Q: What does TM give for ZnAl2B6 (P6/mmm, no. 191) (P6/mmm order with 42% unlike pairs)?
A: The formation enthalpy is 0.00 eV per atom.

Q: What does GGA-PBEsol give for Co8Sn (I4/mmm, no. 139) (no spin)?
A: The cell volume per atom is 10.9 Å^3/atom.

Task: estimate the DFT-LDA result for Sr2FeWSe6 (Fm-3m, no. 225).
Answer: DOS within ~0.2 eV of E_F 0.819 states/eV per atom, spin polarization P close to the Fermi level -9.77 % and maximum atom-resolved spin moment 2.765 μ_B

Q: What does GGA-PBEsol give for KInO2 (R-3m, no. 166)?
A: The ρ is 5.342 g/cm³, the mean nearest-neighbour (NN) spacing is 2.344 angstrom, the length of lattice vector a is 3.315 angstrom, the cell length c is 18.21 angstrom and the average In-site bond length (6 nearest neighbors) is 2.228 angstrom.

Task: estimate the r2SCAN+SOC result for SnSi8C (R3m, no. 160).
Answer: DOS within ~0.2 eV of E_F 0.105 states/eV per atom

Task: estimate the GGA-PBEsol result for an isolated sheet of AgAs2BiSe6 (remark: doubtful).
Answer: EA 4.96 eV

Task: estimate the SCAN result for Fe7Ge (I4/mmm, no. 139).
Answer: magnetization M 2.32 μB per atom

Q: What does GGA-PBEsol give for Sc8SnGe3N2 (Amm2, no. 38)?
A: The cell volume per atom is 18.3 Å^3/atom.

Task: estimate the DFT-LDA result for ZrTi2MoN4 (R3m, no. 160) (-1.5% biaxial strain in the (0001) plane) (remark: doubtful: the average over energy may be far from the value at the Fermi level itself, and can even change the other way).
Answer: DOS within ~0.2 eV of E_F 0.444 states/eV per atom

Task: estimate the r²SCAN result for cubic GeS (Fm-3m, no. 225) (at 2 GPa).
Answer: calculated E_gap 0.00 eV
In experiments on GeS (orthorhombic, Pnma) at ambient pressure, the band gap is 1.65 eV (direct).

Task: estimate the HSE result for MoTiSe3Te (Cm, no. 8) (remark: doubtful: it includes the strain energy of another functional's geometry).
Answer: formation enthalpy -0.72 eV per atom

Task: estimate the PET-OMat-S+D3(BJ) (machine-learned potential) result for Ga5N2P2As (F222, no. 22).
Answer: cell volume per atom 16.7 Å^3/atom

Task: estimate the r²SCAN result for Al4NAsSb2 (P3m1, no. 156).
Answer: cell volume per atom 22.5 Å^3/atom

Q: What does HSE give for TiRu2Al5 (Pmmm)?
A: The DOS within ~0.2 eV of E_F is 0.231 states/eV per atom, the shear modulus (VRH average) is 76.92 GPa, the Hill Young's modulus E_H is 199.9 GPa, the polycrystalline Poisson's ratio ν (Hill average) is 0.299, the longitudinal wave speed c_L in a polycrystal is 6.904 km s⁻¹ and the speed of sound (shear waves, polycrystal) is 3.695 km s⁻¹.

Task: estimate the MACE-MPA-0 (machine-learned potential) result for YNi2In (P63/mmc).
Answer: minimum optical phonon frequency ω_min at the Γ point (imaginary modes negative) 68.09 1/cm

Q: What does GGA-PBEsol give for In8AsP3Sb4 (C2, no. 5)?
A: The cell volume per atom is 30.0 Å^3/atom.

Task: estimate the GGA-PBEsol result for Fe-langasite Sr3Fe3Si2SbO14 (spins up-up-down).
Answer: maximum atom-resolved spin moment 3.543 μ_B and relative energy ΔE (FM start = 0) -48.67 meV per Fe atom
As measured, Sr3Fe3Si2SbO14 (P321) has an ordered moment of 4.31 μB (for Fe, 1.8 K, neutron powder diffraction).

Q: What does r²SCAN give for HfTi3C2N2 (Pmmm, no. 47)?
A: The cell volume per atom is 10.5 Å^3/atom.

Q: What does SevenNet-l3i5 (machine-learned potential) give for AgCu3Al3 (R3m, no. 160)?
A: The shear modulus (VRH average) is 33.88 GPa, the Hill Young's modulus E_H is 93.09 GPa, the stiffness matrix element C11 is 162.5 GPa, the stiffness matrix element C12 is 99.45 GPa, the stiffness matrix element C13 is 100.4 GPa and the stiffness matrix element C33 is 182.7 GPa.

Task: estimate the HSE06+D3(BJ) result for C20H18F2N2O4 (P-1) (at 1 GPa) (remark: doubtful: the cell isn't fully relaxed).
Answer: calculated E_gap 2.20 eV

Q: What does HSE give for ZnCoTe2 (P-4m2, no. 115)?
A: The calculated E_gap is 1.76 eV.

Q: What does PBEsol+D3 give for MgCdCu3Sn (P63mc, no. 186) (on the lattice of MgCdCu3Ga)?
A: The calculated E_gap is 0.00 eV.

Q: What does r²SCAN give for SiC (P3m1, no. 156) (-2% uniaxial strain along [1-100])?
A: The cell volume per atom is 10.2 Å^3/atom.
Measurements on unstrained SiC (R3m) find a volume of 10.33 Å³/atom (diffraction).

Q: What does GGA-PBEsol give for In3GaP3Sb (Amm2)?
A: The minimum optical phonon frequency ω_min at the Γ point (imaginary modes negative) is 46.96 1/cm.